Simulation summary

| Formula | Space group | experimental value | Theory | Remark | E$_f$ [eV/atom] |
|---|---|---|---|---|---|
| Ru2GeSi | Pmn21 | - | GGA-PBE | doubtful: it includes the strain energy of another functional's geometry | -0.36 |
| monoclinic Hf$_6$N$_8$TiZr | No. 8 | - | vdW-DF-cx | doubtful: it includes the strain energy of another functional's geometry | -1.94 |
| hexagonal Co$_2$GeNiSi | No. 187 | - | PET-OMat-S (machine-learned potential) | - | -0.27 |
| A15 Nb3Al | Pm-3n | formation enthalpy -77 kJ/mol (powder, 298 K, Knudsen effusion vapour pressure) | SCAN | doubtful: it includes the strain energy of another functional's geometry | -0.23 |
| CsCl-type CsBr | Pm-3m | formation enthalpy -97.7 kcal/mol (298 K) | GGA-PBEsol | - | -1.91 |
| zinc-blende titanium(IV) carbide | - | TiC (cubic face-centered, Fm-3m): formation enthalpy -43.9 kcal/mol | GGA-PBEsol | - | -0.13 |
| tetragonal Bi$_2$NbO$_8$V | No. 119 | - | LAK | - | -2.21 |
| trigonal Ag$_2$Li | No. 164 | - | GGA-PBE | - | -0.13 |
| monoclinic Cd$_3$SSe$_2$Te$_2$Zn$_2$ | No. 8 | - | DFT-LDA | doubtful: it includes the strain energy of another functional's geometry | -0.47 |
| RhCoPtAl3 | Immm | - | r2SCAN meta-GGA | doubtful: it includes the strain energy of another functional's geometry | -0.90 |
| K3P | P63/mmc | - | PET-OMat-S (machine-learned potential) | - | -0.23 |
| orthorhombic AsGeSe | No. 52 | - | vdW-DF-cx | doubtful: it includes the strain energy of another functional's geometry | -0.14 |